formula  space group  case  method  remark  result  expt.
platinum disulfide (PtS2)  P-3m1  under uniaxial strain of -1% in the [11-20] direction  PBE+D3(BJ)  -  unit-cell parameter a 3.578 angstrom; cell length c 4.699 angstrom; density 8.316 g/cm^3; ⟨dNN⟩ 2.387 angstrom; shortest center-to-vertex distance in the S coordination polyhedron 2.387 angstrom; distance from sulfur to the furthest atom in its first coordination sphere 2.394 angstrom  unstrained PtS2 (CdI2 type, P-3m1): a = 3.544, c = 5.029 Å; unstrained PtS2 (P-3m1): density 7.66 g/cm³ (298 K)
L12 PdNi3  -  ferromagnetic order  PBEsol  -  magnetic moment 0.6 μ_B/atom  Ni0.75Pd0.25 (alloy, Fm-3m): saturation moment per atom 0.59 μB
Si2C3  R3m  -  rev-vdW-DF2  -  unit-cell parameter a 2.817 angstrom; cell length c 42.00 angstrom; density 3.183 g/cm^3; ⟨dNN⟩ 1.742 angstrom  -
Al4P3As  Amm2  -  PBE+D3(BJ)  -  volume 21 Å³ per atom  -
NbTiBa2S6  P-3m1  -  PBEsol  -  near-Fermi-level density of states (DOS, window half-width ≈ 0.2 eV) 0.111 states/eV per atom  -
AlBNP  P-6m2  -  MACE-MPA-0 (machine-learned potential)  doubtful: it includes the strain energy of another functional's geometry  formation energy from the elements -0.5 eV per atom  -
hcp Ta  P63/mmc  -  LDA  -  density 16.92 g/cm^3; ⟨dNN⟩ 2.844 angstrom; unit-cell parameter a 2.844 angstrom; cell length c 5.071 angstrom; mean bond length between the Ta site and its 12 nearest neighbours 2.932 angstrom  Ta (Im-3m): density 16.66 g/cm³ (polycrystal, machined from rod, 99.78% Ta)
Mg3ZnO4  P-6m2  -  PBE  -  volume 11 Å³ per atom  -
rhombohedral germanium telluride  -  +1.6% equibiaxial strain in (0001), other strain components zero  HSE06@PBE  -  computed VBM–CBM gap 0.8 eV  unstrained GeTe (R3m): optical gap 0.5 eV
Ga4SeS3  P3m1  -  PBE+D3(BJ)  -  volume 22 Å³ per atom  -
KLaNb2O6  P4/mmm  -  HSE06  -  computed VBM–CBM gap 0.0 eV  -
Zr2N  P42/mnm  under uniaxial strain of +2.4% in the [001] direction  optB88-vdW  -  near-Fermi-level density of states (DOS, window half-width ≈ 0.2 eV) 0.540 states/eV per atom  -
ZnHgS2  P3m1  -  PET-OMat-S (machine-learned potential)  -  formation energy from the elements -0.4 eV per atom  -
InAlN2  Cm  -  r²SCAN  -  shortest center-to-vertex distance in the In coordination polyhedron 2.101 angstrom; distance from indium to the furthest atom in its first coordination sphere 2.186 angstrom  -
PdNiGe2  Pmn21  -  SCAN  -  near-Fermi-level density of states (DOS, window half-width ≈ 0.2 eV) 0.290 states/eV per atom  -
potassium metagermanate (K2GeO3)  C2/c  -  HSEsol  -  computed direct gap Eg,dir 4.105 eV  -
Br2Cl3F3  Cm  -  PET-MAD-S 1.6+D3(BJ) (machine-learned potential)  -  bulk modulus B 15 GPa  -
CsPbClI2  Pmmm  -  PBEsol  -  volume 42 Å³ per atom  -
zinc-blende FeN  F-43m  -  PBEsol  -  volume 9 Å³ per atom  volume 9.99 Å³/atom (diffraction)
anti-CdCl2-type cesium oxide  -  under 6 GPa pressure  PET-OMat-S (machine-learned potential)  -  volume 27 Å³ per atom  Cs2O (R-3m) at ambient pressure: volume 33.10 Å³/atom (diffraction)
germanium selenide (GeSe)  -  sheet  PBE  -  hole conductivity effective mass (directional harmonic mean) 0.212 mₑ  -
Pb3ZrTi2O9  Cm  -  PBEsol  -  shortest center-to-vertex distance in the Zr coordination polyhedron 1.969 angstrom; distance from zirconium to the furthest atom in its first coordination sphere 2.295 angstrom  -
VMo3Te8  P-6m2  biaxially strained by -1.5% in the (0001) plane  rev-vdW-DF2  -  relative change in the (0001) interplanar spacing 0.940 %  -
Na3As-type rubidium antimonide  -  uniaxial strain ∥ [1-100]: -4.5%, transverse dimensions constant  revPBE+D3  -  strain energy per atom 5.927 meV atom⁻¹; applied uniaxial stress (σ > 0 for tension) -0.886 GPa  -